Simulation summary

hexagonal Mo2TaC3 (space group #187) was studied in optB88-vdW, where its DOS near E_F (about ±0.4 eV) equals 0.401 states/eV per atom.
Within PBEsol, the point defect Mg_Y in orthorhombic Sc2YN3 (space group #47) (1 in 4) is found to have a lattice constant a of 3.227 Å, a unit-cell edge length b of 4.579 Å, a lattice parameter c of 9.703 Å, a doped-site bond distance d_avg, averaged over the 6 nearest neighbours of 2.296 Å and a change in average atomic volume of -2.394 %.
The (100) facet of tetragonal TiWO4 (space group #119) (5.9 Å film) was studied in PBEsol+U, where its work function Φ equals 4.3 eV.
Within PBE, monoclinic NbTaAsP (space group #8) is found to have a formation energy of -0.8 eV/atom.
Within PBE, the (11-20) facet of trigonal TiHfSi2C4 (space group #156) (6.5 Å film) is found to have an EA of 3.1 eV.
Within r²SCAN, the neutral point defect Cu_i in tetragonal tungstia (space group #129) (32-atom cell, O-rich) is found to have a formation energy of 1.3 eV.
Within PBEsol, the (11-20) surface of SnGe4SeTe4 (space group R3m) (6.3 Å film) is found to have an EA of 4.3 eV.
Within LDA, the (100) facet of orthorhombic CoRuV2Ge2 (space group #31) (7.6 Å film) is found to have a DOS near E_F (about ±0.2 eV) of 0.911 states/eV per atom.
P substituting for Te (site 2 of 3) in BiTe (space group P-3m1) (1 in 18) was studied in PBE+D3(BJ), where its theoretical electronic gap between occupied and empty levels equals 0.000 eV.
The (11-20) facet of trigonal ordered Mg0.25Zn0.75O (space group #156) (6.5 Å film) was studied in PBEsol+D3(BJ), where its ionization potential (IP) equals 6.0 eV.
A neutral F vacancy in KBe2BO3F2 (space group R32) (36-atom cell) was studied in HSE06@PBE, where its theoretical maximum gap around the Fermi energy equals 5.716 eV, its theoretical electronic gap between occupied and empty levels equals 1.386 eV, its total spin moment per cell equals 1 μ_B and its largest on-site spin moment equals 0.067 μ_B. In experiments on undoped KBe2BO3F2 (R32), the optical gap is 8.43 eV (UV absorption edge).
The neutral point defect Cr_Mo in trigonal CrMoW2N4 (space group #156) (32-atom cell) was studied in PBE (remark: doubtful), where its average outward relaxation of the first-neighbor shell around the defect equals -0.026 Å and its max. displacement of host atoms equals 0.053 Å.
The neutral point defect Bi_Cu in hexagonal CuBi (space group #194) (32-atom cell, Bi-rich) was studied in r2SCAN+rVV10, where its formation energy equals 1.8 eV.
The (10-10) surface of wurtzite MgTe (space group P63mc) (15.8 Å film) was studied in LDA, where its γ_surf equals 0.4 J m⁻².
Within PBE, the (10-10) surface of wurtzite GaP (space group P63mc) (6.7 Å film) is found to have a γ_surf of 0.6 J m⁻². In experiments on GaP (zinc-blende, F-43m), the surface energy is 1.9 J/m² ((110) face).
The (10-10) facet of hexagonal cesium cadmium tribromide (space group #194) (19.8 Å film) was studied in PET-MAD-S 1.6 (machine-learned potential), where its γ_surf equals 0.1 J m⁻².
A 2D sheet of rhombohedral carbon (space group #166) (5 layers) was studied in LDA, where its cleavage energy equals 0.1 J m⁻².
The (001) facet of tetragonal lanthanum carbide (13.1 Å film) was studied in PBEsol, where its work function Φ equals 4.1 eV.
Within PBE, a (0001) film of SiO2 (about 9 Å thick, with S for the outermost O) is found to have an EA of 4.3 eV.
The (11-20) facet of wurtzite Si0.5Ge0.5 (space group #186) (5.9 Å film, hydrogen-capped) was studied in rev-vdW-DF2, where its ionization potential (IP) equals 5.3 eV.
hexagonal FeMoB (space group #189) was studied in PBE (remark: doubtful: it includes the strain energy of another functional's geometry), where its formation energy equals -0.4 eV/atom.
A sheet of GeCrTe3 (space group R-3) (2 layers) was studied in LDA, where its theoretical E_gap equals 0.3 eV. In experiments on bulk GeCrTe3 (R-3), the band gap is 0.6 eV (indirect, approximate).
Within r²SCAN, the (110) facet of anatase titanium(IV) oxide (space group #141) (6.7 Å film) is found to have an EA of 4.2 eV. Measurements on TiO2 (anatase, I41/amd) find an electron affinity of 3.9 eV.
Within PBE0@PBE, a 2D sheet of rhombohedral cadmium dichloride (space group #166) (1 layer) is found to have an EA of 3.3 eV.
The (110) facet of tetragonal Al3CuNiPt (space group #99) (4.2 Å film) was studied in PBEsol, where its DOS near E_F (about ±0.2 eV) equals 0.520 states/eV per atom.
Within PW91, a (001) thin film of Cu3Ni2 (about 13 Å thick ({110} on the underlying cubic axes)) is found to have a DOS near E_F (about ±0.2 eV) of 1.037 states/eV per atom, a spin polarization near the Fermi level of -46.86 % and a largest on-site spin moment of 0.386 μ_B.
The (110) facet of rock-salt barium monosulfide (15.7 Å film) was studied in HSE06, where its ionization potential (IP) equals 4.4 eV. Measurements on BaS (cubic, Fm-3m) find an ionisation energy of 4.9 eV (298 K, photoelectric threshold).
A sheet of WMoS2Se2 (space group Cm) (1 layer) was studied in PBEsol, where its hole eff. mass (directional harmonic avg.) equals 0.539 mₑ.
Within HSE06, h-BN-type magnesium monoxide is found to have a theoretical smallest direct gap of 4.843 eV. In the lab, MgO (Fm-3m) shows a band gap of 7.67 eV (ground-state structure, not zinc-blende; at Γ).
Within PBE, cubic NbAu3Se4 (space group #215) is found to have a formation energy of -0.4 eV/atom.
Within PBEsol, the neutral point defect Vac_Ga (site 3 of 3) in rhombohedral ordered In0.25Ga0.75P (space group #160) (32-atom cell, from the pure elements) is found to have a formation energy of 4.2 eV.
The (11-20) facet of rhombohedral VZrC2 (space group #166) (7.8 Å film) was studied in r²SCAN, where its mean NN distance equals 2.068 Å, its slab thickness between the outermost nuclei equals 6.283 Å and its shortest nearest-neighbor distance equals 1.923 Å.